Calculated properties

r²SCAN run on NpFe4Al8 intermetallic (I4/mmm, No. 139), (110) slab finished: non-dissociative H2O adsorption energy with the r2SCAN functional = -0.45 eV
r²SCAN run on GdMg2Ru intermetallic (Cmcm, No. 63), (001) slab finished: surface energy σ = 0.9 J/m²
r²SCAN run on MgCu2GeTe4 (I-42m, No. 121), (001) slab finished: ionization potential (IP) = 4.9 eV
r2SCAN+rVV10 run on La2Sn2O7 (P21/m) finished: shear modulus μ = 19 GPa, modulus of elasticity = 52 GPa
r2SCAN+U run on Mo8Sc7CoBa16O48 (Fmmm, No. 69) finished: highest magnetic moment on any atom = 2.62 μ_B, μ_0M = 0.00 T, energy gain of the FM state over the most stable alternative spin configuration = -12 meV per magnetic atom
r2SCAN+U run on Li12BiFe4O3(HPO4)3(PO4)4(OH) (P1) finished: mean atomic volume = 10 Å³/atom
r²SCAN run on YCo3Si2 (yttrium cobalt silicide) (P6/mmm, No. 191), spin polarisation off finished: mean atomic volume = 13 Å³/atom
RPA on RPBE's orbitals, for r2SCAN's lowest face run on SrHfSb2 (strontium hafnium antimonide) (R-3m, No. 166) finished: surface energy in the random phase approximation = 0.58 J/m²
r²SCAN run on HT-PtTiGe finished: formation energy per atom = -0.8 eV per atom
r2SCAN+rVV10 run on Li2CaSiO4 (I-42m) finished: formation energy per atom = -3.0 eV per atom
r²SCAN run on MgIn2O4 (Imma) finished: crystallographic density D_x = 6.03 g/cc, decomposition energy ΔE_d (compound minus competing phases) = 33 meV atom⁻¹, energy of cohesion = 4.68 eV per atom
r²SCAN run on GdTl2 (Cmmm) finished: highest magnetic moment on any atom = 7.30 μ_B, μ_0M = 0.00 T, abs(P(E_F)) = 0.00 %, energy gain of the FM state over the most stable alternative spin configuration = -35 meV per magnetic atom
r²SCAN run on Sr2Ta8O11 (strontium tantalum oxide) (I4/mmm, No. 139) finished: formation energy per atom = -2.5 eV per atom
r2SCAN+rVV10 run on PrMnO4 (praseodymium manganese oxide) (P21/c, No. 14) finished: vertical energy gap from the conduction band edge to the next band up = 0.06 eV, smallest separation ΔE_min to the next band for near-edge hole states = 0.00 eV, m_h* along the lightest direction = 1.01 m0, hole effective mass in the heaviest direction = 5.31 m0, absolute VBM offset between spin channels = 1.5 eV, VB1–VB2 splitting at the VBM = 0.00 eV
HSE06 run on corundum (Al2O3) finished: computed minimum vertical gap between the valence and conduction bands = 7.83 eV [lab value: band gap 8.8 eV]
r²SCAN run on Sc3Pt2 intermetallic (P-3m1, No. 164) finished: crystallographic density D_x = 8.59 g/cc, decomposition energy ΔE_d (compound minus competing phases) = 0 meV atom⁻¹, energy of cohesion = 5.85 eV per atom, DOS at the Fermi level = 0.50 per eV per atom